Computed values

Task: estimate the r²SCAN0 result for TlGaTe2 (I4/mcm).
Answer: θ_Debye 154 K
In experiments on TlGaTe2 (I4/mcm), the Debye temperature is 155 K (TlSe type).

Task: estimate the vdW-DF-cx result for beta-FeB (Pnma).
Answer: cell volume per atom 7.8 Å³ per atom
Experiment gives it a volume of 8.23 Å³/atom (300 K, diffraction).

Task: estimate the AM05 result for YbPO4 (I41/amd).
Answer: a 6.862 Å and c lattice constant 5.990 Å
Experimentally, YbPO4 (I41/amd) has a = 6.809, c = 5.964 Å (xenotime).

Q: What does rVV10 give for antifluorite K2Te?
A: The calculated E_gap is 1.85 eV.

Q: What does SCAN give for BiMn2O5 (Pbam)?
A: The spin magnetic moment of Mn is 3.13 Bohr magnetons.

Task: estimate the r2SCAN meta-GGA result for A15 Nb3Al (Pm-3n).
Answer: cell volume per atom 17.4 Å³ per atom

Q: What does optB86b-vdW give for SmCrO3 (Pnma) (remark: 4f moments left out)?
A: The spin magnetic moment of Cr is 2.23 Bohr magnetons.

Task: estimate the B3LYP result for Ag2CrO4 (Pnma).
Answer: calculated E_g^dir 3.28 eV

Q: What does PBE0 give for colquiriite-type LiSrAlF6?
A: The calculated E_gap is 10.46 eV.
In experiments on it, the optical gap is 10.4 eV (optical absorption edge).

Task: estimate the DD-RSH-CAM with spin-orbit coupling result for Ag2GeS3 (Cmc21) (on the r2SCAN structure).
Answer: calculated E_gap 2.04 eV
Experiment gives it an optical gap of 2.04 eV (extrapolated as for an indirect gap, at an unstated temperature, by diffuse reflectance, on a polycrystalline sample).

Task: estimate the r²SCAN0 result for rock-salt RbBr (geometry from r2SCAN plus rVV10 nonlocal correlation).
Answer: calculated E_g^dir 6.55 eV
Experimentally, it has a band gap of 7.2 eV.

Q: What does r2SCAN meta-GGA give for rhombohedral BiI3?
A: The a is 7.701 Å and the c lattice constant is 21.715 Å.
Experimentally, it has a = 7.512, c = 20.7 Å (polycrystal).

Q: What does HSE06+D3 give for SnNb2O6 (C2/c)?
A: The a is 16.960 Å, the unit-cell edge length b is 4.841 Å, the c lattice constant is 5.519 Å and the β is 91.01 degrees.
Experimentally, SnNb2O6 (C2/c) has a = 17.12 Å (film, 20 nm, X-ray diffraction, on the paper's own axes).

Task: estimate the r²SCAN0 result for Pb5Ge3O11 (P3).
Answer: elastic stiffness c33 84.2 GPa, elastic stiffness c44 21.4 GPa and elastic stiffness c66 22.5 GPa
Experimentally, it has a C33 of 93 GPa (298 K, ultrasonic pulse superposition), a C44 of 22.3 GPa (298 K, ultrasonic) and a C66 of 21.3 GPa (298 K, ultrasonic pulse superposition).

Q: What does vdW-DF2 give for CsSc(SeO3)2 (Pnma)?
A: The a is 17.961 Å, the unit-cell edge length b is 5.768 Å and the c lattice constant is 7.101 Å.
Measurements on it find a = 17.48, b = 5.604, c = 6.992 Å (298 K, diffraction, on the paper's own axes).

Q: What does revPBE+D3 give for TbN (Fm-3m)?
A: The G_iso is 128 GPa, the effective isotropic Young modulus Y is 306 GPa, the ν_iso is 0.194, the elastic stiffness c11 is 358 GPa, the elastic stiffness c12 is 70.2 GPa and the elastic stiffness c13 is 70.2 GPa.

Q: What does HSE06 hybrid DFT give for LiNO3 (R-3c)?
A: The formation energy from the elements is -0.96 eV atom⁻¹.
As measured, it has a formation enthalpy of -483.1 kJ/mol, or -1.001 eV/atom (298 K).

Task: estimate the MS2 result for Tl2Hg3S4 (C2/c).
Answer: cell volume per atom 26.0 Å³ per atom
When it is measured, the volume is 25.07 Å³/atom (293 K, diffraction).

Task: estimate the HSEsol result for gahnite (ZnAl2O4).
Answer: maximum phonon frequency at Γ with the non-analytical term correction 850 cm^-1

Q: What does HSE06 hybrid DFT give for KIn(TeO3)2 (Pnma)?
A: The cell volume per atom is 16.8 Å³ per atom.
Measurements on KIn(TeO3)2 (Pnma) find a volume of 16.01 Å³/atom (298 K, diffraction).

Task: estimate the GGA-PBE result for B6P (R-3m).
Answer: longitudinal sound speed 13.2 km/s, transverse sound velocity 8.57 km/s and θ_Debye 1357 K
Experimentally, it has a Debye temperature of 1160 K (boron carbide type, from elastic constants, sound velocities).

Task: estimate the vdW-DF-cx result for Nb3Br8 (R-3m) (remark: without LO-TO splitting).
Answer: highest-frequency Γ mode without LO–TO splitting 308 cm^-1
In experiments on it, the highest zone-centre phonon is 310 cm⁻¹ (300 K, polarized Raman scattering).

Task: estimate the r2SCAN meta-GGA result for senarmontite (Sb2O3).
Answer: cell volume per atom 18.0 Å³ per atom
When Sb2O3 (Fd-3m) is measured, the volume is 17.34 Å³/atom (diffraction).

Q: What does GGA-PBEsol give for Bi2CdS4 (C2/m)?
A: The cell volume per atom is 23.9 Å³ per atom.

Q: What does PET-OMAD, Reuss's bound at 300 K, on a structure that the potential relaxed and DFT didn't give for beta-PbF2?
A: The bulk modulus B_0 is 64 GPa.
Experimentally, it has a bulk modulus of 60.7 GPa (β).

Task: estimate the r²SCAN+D4 result for wurtzite CuH.
Answer: G_iso 36.8 GPa, effective isotropic Young modulus Y 100 GPa, ν_iso 0.361, elastic stiffness c11 168 GPa, elastic stiffness c12 96.0 GPa and elastic stiffness c13 95.3 GPa

Q: What does r²SCAN-L give for HgCdSBr (Cmmm)?
A: The a is 9.698 Å, the unit-cell edge length b is 16.970 Å and the c lattice constant is 5.473 Å.

Task: estimate the SCAN result for ScSI (Pmmn).
Answer: a 3.915 Å, unit-cell edge length b 5.072 Å and c lattice constant 9.276 Å

Q: What does rev-vdW-DF2 give for cubic SrF2 (Fm-3m)?
A: The calculated E_g^dir is 6.82 eV.

Task: estimate the RPBE result for transjordanite (Ni2P).
Answer: formation energy from the elements -0.44 eV atom⁻¹
When Ni2P (P-62m) is measured, the formation enthalpy is -44 kcal/mol (298 K).

Q: What does BLYP give for NaAsS2 (P21/c) (remark: it relaxed far from the starting structure)?
A: The formation energy from the elements is -0.65 eV atom⁻¹.

Q: What does HSE06, corrected for spin-orbit coupling give for MoI2 (Cmce) (remark: it relaxed far from the starting structure)?
A: The formation energy from the elements is -0.49 eV atom⁻¹.
When MoI2 (Cmce) is measured, the formation enthalpy is -105 kJ/mol.